Simulation summary

When HLu$_{2}$NbO$_{6}$ [P2$_{1}$/c, #14] is calculated with r2SCAN, the volumetric mass density is 7.81 g/cm3, the energy relative to the most stable decomposition products is 39 meV per atom and the cohesive energy of the solid is 6.60 eV per atom.
We ran r2SCAN+rVV10 on rubidium fluoride [Pm$\bar{3}$m, #221] and found that its mean atomic volume is 18.7 Å^3/atom. In experiments on RbF (Fm-3m), the volume is 22.43 Å³/atom (diffraction).
When TaFeAs [Pnma] (no spin) is calculated with r2SCAN, the bulk modulus B is 248 GPa.
We ran r2SCAN+rVV10 on lead sesquioxide [Pmn2$_{1}$, #31] and found that its shear elastic modulus is 24 GPa and its tensile modulus is 59 GPa.
When CGe$_{2}$V$_{6}$ [P$\bar{6}$2m, #189] is calculated with r2SCAN, the mean atomic volume is 12.4 Å^3/atom.
When CsMgH$_{3}$ (cesium magnesium hydride) [R$\bar{3}$m, #166] is calculated with HSE06, the calculated bandgap energy is 3.45 eV.
When Fe$_{6}$Ga$_{2}$C (iron gallium carbide) [Fm$\bar{3}$m, #225] is calculated with r2SCAN, the mean atomic volume is 11.6 Å^3/atom.
We ran r2SCAN+U on WF3 [R-3c] and found that its heat of formation is -2.49 eV per atom.
When LiSrCu$_{2}$F$_{7}$ (lithium strontium copper fluoride) [P1, #1] is calculated with r2SCAN, the heat of formation is -2.69 eV per atom.
When CsLiHg$_{2}$Br$_{6}$ (cesium lithium mercury bromide) [P$\bar{1}$, #2] is calculated with r2SCAN+rVV10, the shear elastic modulus is 8.9 GPa and the tensile modulus is 22 GPa.
When CaCu5-type Co$_{5}$Gd is calculated with r2SCAN, the volumetric mass density is 9.02 g/cm3, the energy relative to the most stable decomposition products is 0 meV per atom, the cohesive energy of the solid is 4.67 eV per atom and the DOS at E$_{F}$ is 1.20 per eV per atom. Experimentally, it has a density of 8.828 g/cm³ (CaCu5 type, X-ray density).
We ran r2SCAN on CaLu$_{4}$N$_{4}$O [I4/mmm, #139] and found that its shear elastic modulus is 136.1 GPa and its tensile modulus is 322 GPa.
When Lu$_{2}$AuSnSb (lutetium gold tin antimonide) [Fd$\bar{3}$m, #227] is calculated with the learned potential PET-MAD, at its own relaxed structure and not DFT's, the volume V after geometry optimisation with a machine-learned force field is 27.00 Å^3/atom, the ML-potential energy of formation for structures optimised with the same potential is -0.636 eV per atom and the ML-potential decomposition energy (negative if stable, all structures relaxed with the same potential) is 364 meV per atom.
When vanadium(III) oxyfluoride [P2$_{1}$3, #198] is calculated with r2SCAN+rVV10, the volumetric mass density is 4.87 g/cm3, the energy relative to the most stable decomposition products is 93 meV per atom, the cohesive energy of the solid is 5.80 eV per atom and the DOS at E$_{F}$ is 0.19 per eV per atom. Experiment gives VOF (rutile, P42/mnm) a density of 4.41 g/cm³ (X-ray density, X-ray cell).
When Cr$_{2}$BeB$_{3}$ (chromium beryllium boride) [P6$_{3}$/mmc, #194] is calculated with r2SCAN, the bulk modulus B is 258 GPa.
When ThCr2Si2-type As$_{2}$BaCo$_{2}$ is calculated with PBE, the magnetization M is 0.19 Bohr magnetons per atom.
We ran r2SCAN+rVV10 on NaIn$_{4}$Br$_{5}$ (sodium indium bromide) [Immm, #71] and found that its volumetric mass density is 4.81 g/cm3, its energy relative to the most stable decomposition products is 18 meV per atom and its cohesive energy of the solid is 2.85 eV per atom.
When SnBr2 [Fm-3m] (start: r²SCAN) is calculated with GW (G₀W₀@r2SCAN), the calculated bandgap energy is 3.48 eV. As measured, SnBr2 (Pnma) has a band gap of 3.5 eV (single crystal, 300 K, optical absorption).
We ran PBE on Li$_{5}$NiN$_{2}$ (lithium nickel nitride) [P$\bar{3}$m1, #164] and found that its volumetric mass density is 2.30 g/cm3, its energy relative to the most stable decomposition products is 12 meV per atom, its cohesive energy of the solid is 3.27 eV per atom and its DOS at E$_{F}$ is 0.29 per eV per atom.
We ran r2SCAN on LiAgSnF6 [Pc] and found that its mean atomic volume is 13.5 Å^3/atom.
When Gd3Ni3IrGa2 [C2/m] is calculated with r2SCAN, the volumetric mass density is 10.63 g/cm3, the energy relative to the most stable decomposition products is 59 meV per atom, the cohesive energy of the solid is 4.88 eV per atom and the DOS at E$_{F}$ is 0.58 per eV per atom.
We ran r2SCAN on cesium telluride [P4$_{2}$/mnm, #136] and found that its volumetric mass density is 2.97 g/cm3 and its energy relative to the most stable decomposition products is 121 meV per atom. As measured, Cs2Te (Pnma) has a density of 4.3 g/cm³ (pycnometric).
When Ta2NbAu [Ama2] is calculated with r2SCAN, the heat of formation is -0.08 eV per atom.
We ran r2SCAN on PbPtTe (lead platinum telluride) [Pca2$_{1}$, #29] and found that its volumetric mass density is 11.88 g/cm3, its energy relative to the most stable decomposition products is 6 meV per atom, its cohesive energy of the solid is 4.01 eV per atom and its DOS at E$_{F}$ is 0.17 per eV per atom.
We ran r2SCAN+U on CrPaTcO$_{6}$ (chromium protactinium technetium oxide) [P312, #149] and found that its volumetric mass density is 7.32 g/cm3 and its energy relative to the most stable decomposition products is 12 meV per atom.
We ran HSE06 on GeRhTe [P2$_{1}$/c, #14] and found that its calculated bandgap energy is 0.68 eV.
When Sc3Ni2CuAl3 [P-62m] is calculated with r2SCAN, the volumetric mass density is 4.59 g/cm3, the energy relative to the most stable decomposition products is 8 meV per atom, the cohesive energy of the solid is 4.59 eV per atom and the DOS at E$_{F}$ is 0.58 per eV per atom.
When CoFe3O6 [R32] is calculated with r2SCAN+U, the volumetric mass density is 5.40 g/cm3.
When K2PtI6 [P4/mnc] is calculated with r2SCAN+rVV10, the heat of formation is -0.88 eV per atom.
When Li$_{2}$MgSnS$_{4}$ (lithium magnesium tin sulfide) [I$\bar{4}$, #82] is calculated with r2SCAN, the magnetization M is 0.00 Bohr magnetons per atom.
When Na$_{2}$HfSb$_{2}$ (sodium hafnium antimonide) [P$\bar{3}$m1, #164] (spin-unpolarized) is calculated with r2SCAN+rVV10, the volumetric mass density is 5.74 g/cm3, the cohesive energy of the solid is 3.37 eV per atom and the DOS at E$_{F}$ is 0.10 per eV per atom.
We ran r2SCAN on CaCoNi$_{2}$B$_{2}$ (calcium cobalt nickel boride) [P6/mmm, #191] and found that its mean atomic volume is 10.8 Å^3/atom.